Calculations on Ca(001) on W2C(101) (ζ-Fe2N structure) with r²SCAN+rVV10 yield a work of separation of 2.33 J m-2, a work of adhesion W<sub>ad</sub> (at most 2γ_metal) of 1.10 J m-2, a θ<sub>c</sub> of 0 degrees and a vertical distance across the interface of 1.91 Å.

With r²SCAN+rVV10, we obtain for P63/mmc Ti2AlC(0001) on C2/m CoGe(001) a work of separation of 4.36 J m-2, a minimum distance across the interface d<sub>min</sub> of 2.16 Å and a work function difference (Ti<sub>2</sub>AlC minus CoGe) of 0.869 eV.

Calculations on a film of Nb<sub>5</sub>Te<sub>4</sub>(100) on Cu(110), lattice match 3 with r²SCAN+rVV10 yield a work of separation of 0.770 J m-2, a minimum distance across the interface d<sub>min</sub> of 2.68 Å and a work function difference (Nb<sub>5</sub>Te<sub>4</sub> minus Cu) of -0.474 eV.

Calculations on a film of Mo(111) on PbI<sub>2</sub>(0001) with r²SCAN+rVV10 yield a minimum distance across the interface d<sub>min</sub> of 2.98 Å and an interface dipole potential step ΔV of 0.236 eV.

With r²SCAN with hybrid band edges, we obtain for ErLaO<sub>3</sub> on GaN (remark: a learned potential made the glass; this method failed a lab check: barrier for electrons; 4f levels left out) a conduction band offset (CBO, barrier for electrons) of 1.67 eV.

With r²SCAN+rVV10 with HSE06 band edges, we obtain for Fm-3m Ag(111) on P6322 BaAl2O4(0001) (remark: this method failed a lab check: a barrier's change between two metals on one substrate) a φ<sub>Bn</sub> of 2.35 eV and a φ<sub>Bp</sub> of 3.29 eV.

With r²SCAN+rVV10 with HSE06 band edges, we obtain for SiO<sub>2</sub>(100) [P4<sub>3</sub>2<sub>1</sub>2]/NaI(100), lattice match 3 a valence-band offset (SiO<sub>2</sub> minus NaI) of -4.57 eV and a conduction-band offset (SiO<sub>2</sub> minus NaI) of -1.45 eV.

Calculations on hexagonal Si<sub>3</sub>N<sub>4</sub>(11-20)/RbLuO<sub>2</sub>(0001) with r²SCAN+rVV10 with HSE06 band edges yield a valence-band offset (Si<sub>3</sub>N<sub>4</sub> minus RbLuO<sub>2</sub>) of -3.24 eV and a conduction-band offset (Si<sub>3</sub>N<sub>4</sub> minus RbLuO<sub>2</sub>) of -2.62 eV.

Calculations on Sb<sub>2</sub>Te<sub>2</sub>Se(0001)/ZnAl<sub>2</sub>S<sub>4</sub>(111) with r²SCAN+rVV10 with HSE06 band edges yield a valence-band offset (Sb<sub>2</sub>Te<sub>2</sub>Se minus ZnAl<sub>2</sub>S<sub>4</sub>) of 0.700 eV and a conduction-band offset (Sb<sub>2</sub>Te<sub>2</sub>Se minus ZnAl<sub>2</sub>S<sub>4</sub>) of -2.51 eV.

Calculations on ZrSiO<sub>4</sub>(100)/CuInSe<sub>2</sub>(101) with r²SCAN+rVV10 with HSE06 band edges yield a valence-band offset (ZrSiO<sub>4</sub> minus CuInSe<sub>2</sub>) of -3.53 eV and a conduction-band offset (ZrSiO<sub>4</sub> minus CuInSe<sub>2</sub>) of 2.22 eV.

Calculations on AgGaS<sub>2</sub>(101)/AgAlO<sub>2</sub>(10-10) with r²SCAN+rVV10 with HSE06 band edges yield a valence-band offset (AgGaS<sub>2</sub> minus AgAlO<sub>2</sub>) of 0.922 eV and a conduction-band offset (AgGaS<sub>2</sub> minus AgAlO<sub>2</sub>) of 0.317 eV.

Calculations on NiAl(110) on a N-ended Ta<sub>2</sub>N(−12−11) substrate with r²SCAN+rVV10 yield a work of separation of 3.11 J m-2, a work of adhesion W<sub>ad</sub> (at most 2γ_metal) of 3.11 J m-2, a θ<sub>c</sub> of 56.1 degrees and a vertical distance across the interface of 1.31 Å.

With HSE06 + SOC, we obtain for In0.25Al0.625Ga0.125As0.25P0.75/In0.3125Al0.6875As on In0.5625Al0.4375P(001) a conduction-band offset (In<sub>0.3125</sub>Al<sub>0.6875</sub>As minus In<sub>0.25</sub>Al<sub>0.625</sub>Ga<sub>0.125</sub>As<sub>0.25</sub>P<sub>0.75</sub>) of 0.244 eV, a valence-band offset (In<sub>0.25</sub>Al<sub>0.625</sub>Ga<sub>0.125</sub>As<sub>0.25</sub>P<sub>0.75</sub> minus In<sub>0.3125</sub>Al<sub>0.6875</sub>As) of -0.343 eV, a calculated energy gap of In<sub>0.25</sub>Al<sub>0.625</sub>Ga<sub>0.125</sub>As<sub>0.25</sub>P<sub>0.75</sub> of 1.93 eV and a calculated energy gap of In<sub>0.3125</sub>Al<sub>0.6875</sub>As of 1.83 eV.

Calculations on a film of Mo<sub>2</sub>C(101) on WSi<sub>2</sub>(101) with r²SCAN+rVV10 yield a work of separation of 3.70 J m-2, a minimum distance across the interface d<sub>min</sub> of 1.95 Å and a work function difference (Mo<sub>2</sub>C minus WSi<sub>2</sub>) of -0.763 eV.

Calculations on ZrSi2 in Cmcm with r²SCAN yield an atomic volume of 16.8 Å3/atom. When ZrSi2 (Cmcm) is measured, the volume is 16.79 Å³/atom (diffraction).

Calculations on WTeSe on MgAl2Se4 with r²SCAN+rVV10 with HSE06 band edges (remark: this method failed a lab check: barrier for holes) yield a valence-band offset (MgAl<sub>2</sub>Se<sub>4</sub> minus WTeSe) of 0.0107 eV.

With r²SCAN+rVV10 with HSE06 band edges, we obtain for a PtSn(10-10) contact on cubic La<sub>2</sub>O<sub>3</sub>(110) (remark: this method failed a lab check: a barrier's change between two metals on one substrate) a φ<sub>Bn</sub> of 1.61 eV and a φ<sub>Bp</sub> of 3.30 eV.

Calculations on MnF<sub>2</sub>(100)/trigonal SiO<sub>2</sub>(10-11), lattice match 2 with r²SCAN+rVV10 with HSE06 band edges yield a valence-band offset (MnF<sub>2</sub> minus SiO<sub>2</sub>) of 2.31 eV and a conduction-band offset (MnF<sub>2</sub> minus SiO<sub>2</sub>) of -0.741 eV.

Calculations on P42/mnm TiO2(100) on Pm-3m LaAlO3(110) with r²SCAN+rVV10 yield a work of separation of 2.39 J m-2, a minimum distance across the interface d<sub>min</sub> of 1.84 Å and an interface dipole potential step ΔV of 0.782 eV.

Calculations on a film of PrH<sub>2</sub>(111) on KNdTe<sub>2</sub>(10-14) with r²SCAN+rVV10 (remark: this method failed a lab check: work of separation) yield a work of separation of 0.673 J m-2.

With r²SCAN, we obtain for europium titanate in #221 (remark: the magnetic order is undecided) a magnetization M of 0.00 μ_B/atom. Measurements on EuTiO3 (I4/mcm) find a saturation moment per atom of 1.386 μB (powder, in a saturating field, 1.3 K, saturation magnetisation above 1.4 T).

With r²SCAN+rVV10, we obtain for a film of Y<sub>2</sub>MoO<sub>6</sub>(010) on BP(110) a work of separation of 1.90 J m-2, a minimum distance across the interface d<sub>min</sub> of 1.42 Å and an interface dipole potential step ΔV of -0.907 eV.

Calculations on a film of Al(110) on CuBr(110) with r²SCAN+rVV10 (remark: this method failed a lab check: work of separation) yield a work of separation of 1.00 J m-2.

With r²SCAN+rVV10, we obtain for a film of CoF<sub>2</sub>(101) on Mg<sub>3</sub>Sb<sub>2</sub>(01-11), lattice match 4 a work of separation of 1.49 J m-2, a minimum distance across the interface d<sub>min</sub> of 1.94 Å and an interface dipole potential step ΔV of -0.606 eV.